How well do first-principles methods describe Co4N (Pm-3m)?

Lattice constant a: experiment: 3.738 Å | calculated: PBEsol 3.669 Å; PBE 3.721 Å; r2SCAN 3.705 Å